First-principles data

When tetragonal Mg2VO3 [#139] is calculated with r²SCAN, the incompressibility is 176 GPa.

We ran r²SCAN on orthorhombic Y3Pd5 [#63] and found that its incompressibility is 107 GPa.

When trigonal Ti5Os4 [#164] is calculated with r²SCAN, the incompressibility is 238 GPa.

We ran r2SCAN+rVV10 on LaGa3Te6 [C2/c] and found that its incompressibility is 29 GPa.

When trigonal CsGa(SeO4)2 [#147] is calculated with r2SCAN+rVV10, the incompressibility is 32 GPa.

We ran r²SCAN on orthorhombic Co8Ge [#59] and found that its incompressibility is 182 GPa.

We ran r²SCAN on tetragonal NaCa12BiSn4Te18 [#123] and found that its incompressibility is 40 GPa.

We ran r2SCAN+rVV10 on tetragonal Co2CuIn7 [#139] and found that its incompressibility is 79 GPa.

We ran PBEsol on trigonal CsSc2S3 [#164] and found that its incompressibility is 64 GPa.

We ran r²SCAN on monoclinic TaNbC [#11] and found that its incompressibility is 253 GPa.

We ran r2SCAN+rVV10 on tetragonal Hg2Cd3SeS4 [#119] and found that its incompressibility is 59 GPa.

We ran r²SCAN on Sc3Zr4N8 [C2/m] and found that its incompressibility is 204 GPa.

When V2S3 [P21/m] is calculated with r2SCAN+rVV10, the incompressibility is 79 GPa.

When orthorhombic Sc6Co2Ga [#71] is calculated with r²SCAN, the incompressibility is 75 GPa.

We ran r²SCAN on hexagonal Ni3SnGe2 [#191] and found that its incompressibility is 143 GPa.

When SrRuO3 [Pnma] is calculated with PBEsol, the incompressibility is 144 GPa. Measurements on it find a bulk modulus of 192 GPa (orthorhombic perovskite, powder, 300 K, high-pressure XRD equation of state).